With GFN1-xTB (tight binding), we obtain for W3MoS8 in P-6m2, no. 187 (+2.4% strain along [0001], no Poisson relaxation) an energy relative to the unstrained cell of 2.249 meV/atom and a uniaxial stress, positive in tension of 1.610 GPa.
Calculations on Fe2PtNi in Cmmm, no. 65 (biaxially strained by -3% in the (010) plane) with PBEsol (remark: doubtful) yield an energy relative to the unstrained cell of 27.94 meV/atom.
With r2SCAN, we obtain for Cu2SbBr in R-3m, no. 166 a density of 7.009 g/cm³, a mean distance to the nearest neighbour of 2.690 Å, a lattice constant a of 3.602 Å, a lattice constant c of 20.80 Å and a mean distance from the Cu site to its 6 nearest neighbours of 2.707 Å.
With LDA, we obtain for Zr2CN in C2/m, no. 12 (-1.6% uniaxial strain parallel to [010]) a volume of 12.0 Å³ per atom.
Calculations on B2 CuPd in Pm-3m, no. 221 (biaxially strained by -2% in the (001) plane) with PBEsol yield a volume of 12.9 Å³ per atom. Measurements on unstrained CuPd (Pm-3m) find a volume of 13.34 Å³/atom (diffraction).
With MS2, we obtain for Na2HgI4 in I-4 (remark: doubtful: it includes the strain energy of another functional's geometry) a formation energy of -0.98 eV per atom.
Calculations on WMo3N4 in Fmm2, no. 42 with r2SCAN yield a density of 10.95 g/cm³, a mean distance to the nearest neighbour of 2.153 Å, a lattice constant a of 5.702 Å, a lattice constant b of 11.38 Å and a lattice constant c of 9.871 Å.
Calculations on MgPb2S2Se in Immm, no. 71 (biaxially strained by -2.4% in the (001) plane) with PBE yield a lattice constant a of 3.973 Å, a lattice constant b of 5.747 Å, a lattice constant c of 12.72 Å, a density of 6.653 g/cm³, a mean distance to the nearest neighbour of 2.781 Å and a shortest distance from Mg to its first shell of neighbours of 2.668 Å.
Calculations on SiC in P3m1 with GFN1-xTB (tight binding) yield a volume of 11.9 Å³ per atom. In experiments on SiC (24-layer polytype, R3m), the volume is 10.37 Å³/atom (diffraction).
With PBEsol, we obtain for LiCrTiO4 in Imma, no. 74 a volume of 10.0 Å³ per atom.
Calculations on InGa3P4 in Cm, no. 8 (biaxially strained by +2.4% in the (100) plane) with GLLB-SC yield a hole mass (harmonic mean over directions) of 0.249 m_e.
Calculations on NbSiO4 in P2, no. 3 with r2SCAN yield a volume of 17.3 Å³ per atom.
Calculations on cubic BaSnO3 in Pm-3m, no. 221 (+1% uniaxial strain parallel to [001]) with RPBE yield a volume of 15.0 Å³ per atom. Experiment gives unstrained BaSnO3 (Pm-3m) a volume of 13.87 Å³/atom (diffraction).
Calculations on MnSe in P63/mmc (+0.5% biaxial strain in the (10-10) plane) with rSCAN yield a net magnetic moment of 0.00 μB per atom.
Calculations on Ba2ZrHfO6 in P4/mmm with PBE yield a formation energy of -3.34 eV per atom.
Calculations on TiNb3Li4 in Im-3m, no. 229 (biaxially strained by -3% in the (111) plane) with LDA yield a density of states within about 0.2 eV of the Fermi level of 0.521 states/eV per atom, an energy relative to the unstrained cell of 15.33 meV/atom and a mean in-plane stress, positive in tension of -5.440 GPa.
With PBEsol, we obtain for BaSrRu2O6 in Amm2, no. 38 (biaxially strained by -0.5% in the (010) plane) a calculated band gap of 0.00 eV.
With PBEsol, we obtain for HfGeSi2O8 in Pmmm, no. 47 a formation energy of -2.49 eV per atom.
Calculations on Cu3CSe in Amm2 (-0.8% uniaxial strain along [010]) with PBE yield a lattice constant a of 3.992 Å, a lattice constant b of 6.085 Å, a lattice constant c of 5.364 Å, a density of 7.176 g/cm³, a mean distance to the nearest neighbour of 2.119 Å and a shortest distance from Cu to its first shell of neighbours of 2.014 Å.
With rev-vdW-DF2, we obtain for MnNi2SnS6 in Cm, no. 8 (ε_biax = +3% in the (001) plane, all other strains zero) a mean distance to the nearest neighbour of 2.238 Å, a shortest distance from S to its first shell of neighbours of 2.079 Å and a longest distance from S to its first shell of neighbours of 2.613 Å.
Calculations on TiAl2 in Cmmm, no. 65 (+1.5% uniaxial strain parallel to [001]) with PBE yield a longest distance from Ti to its first shell of neighbours of 2.996 Å and a mean transverse strain of -0.372 %.
Calculations on Ni2GaBi in Pmn21 (-1.5% uniaxial strain along [001]) with PBE yield a density of states within about 0.2 eV of the Fermi level of 0.607 states/eV per atom, an energy relative to the unstrained cell of 0.923 meV/atom and a uniaxial stress, positive in tension of -1.355 GPa.
With r2SCAN, we obtain for Pb3CdTe4 in P4/mmm, no. 123 a lattice constant a of 4.569 Å, a lattice constant c of 12.77 Å, a density of 7.751 g/cm³ and a mean distance to the nearest neighbour of 3.119 Å.
With PBEsol, we obtain for YAlN2 in P4/mmm a hole mass (harmonic mean over directions) of 0.222 m_e, a shear modulus (Hill average) of 140.0 GPa, a Young's modulus (Hill average) of 335.8 GPa, an elastic constant C11 of 376.9 GPa and an elastic constant C12 of 76.32 GPa.